{"formula": "rock salt barium monosulfide", "sg": "#225", "xc": "r2SCAN", "bulk modulus [GPa]": 45, "experimental value": "bulk modulus 39.42 GPa (powder)"}
{"formula": "Ag₂Nb", "sg": "#71", "xc": "PBEsol", "bulk modulus [GPa]": 158}
{"formula": "Cr2ZnN", "sg": "P63/mmc", "xc": "PET-OMat-S (machine-learned potential)", "remark": "doubtful: it relaxed to a cell whose proportions differ from the given one's by over 8%", "bulk modulus [GPa]": 129}
{"formula": "Hf3TiS8", "sg": "R-3m", "xc": "rev-vdW-DF2", "bulk modulus [GPa]": 38}
{"formula": "ordered TaGa₀.₇₅Al₀.₂₅", "sg": "#25", "xc": "PET-OMat-S (machine-learned potential)", "bulk modulus [GPa]": 158}
{"formula": "AsNbO₂Sr", "sg": "#123", "xc": "MACE-MPA-0 (machine-learned potential)", "bulk modulus [GPa]": 122}
{"formula": "MoRb₄S₄", "sg": "#215", "xc": "PBEsol", "bulk modulus [GPa]": 17}
{"formula": "Cr₂Ru₃Sn", "sg": "#123", "xc": "PBEsol", "bulk modulus [GPa]": 187}
{"formula": "Ge₄Si₇Sn", "sg": "#8", "xc": "GFN1-xTB (tight binding)", "bulk modulus [GPa]": 76}
{"formula": "Cl₅K₂Ni", "sg": "#107", "case": "on the lattice of Rb2NiCl5", "xc": "r2SCAN", "bulk modulus [GPa]": 10}
{"formula": "ordered Zr₁.₅Ti₀.₅CSn", "sg": "#156", "xc": "HSE06", "bulk modulus [GPa]": 141}
{"formula": "InMgZr", "sg": "#129", "xc": "r2SCAN", "bulk modulus [GPa]": 64}
{"formula": "Ge₂WZr₂", "sg": "#127", "xc": "PET-MAD-S 1.6 (machine-learned potential)", "bulk modulus [GPa]": 142}
{"formula": "AlHf₂Ni₄Zn", "sg": "#164", "xc": "SevenNet-0 (machine-learned potential)", "bulk modulus [GPa]": 159}
{"formula": "Ga₂Mg", "sg": "#139", "xc": "r2SCAN", "bulk modulus [GPa]": 56}
{"formula": "AuIn₄LiSr₂", "sg": "#38", "xc": "MACE-MPA-0 (machine-learned potential)", "bulk modulus [GPa]": 33}